First-principles data

Task: estimate the PET-OMat-S (machine-learned potential) result for Au2GeS3 in Cc, monoclinic.
Answer: atomic volume 25.2 Å³ per atom

Q: What does r2SCAN give for Mg5Zn2O7 in C2/m, monoclinic?
A: The atomic volume is 9.4 Å³ per atom.

Task: estimate the rev-vdW-DF2 result for BAs in P-6m2, hexagonal.
Answer: atomic volume 18.6 Å³ per atom
As measured, BAs (F-43m) has a volume of 13.63 Å³/atom (diffraction).

Task: estimate the PBEsol result for SrCaSn2O6 in P4/mmm, tetragonal.
Answer: atomic volume 13.1 Å³ per atom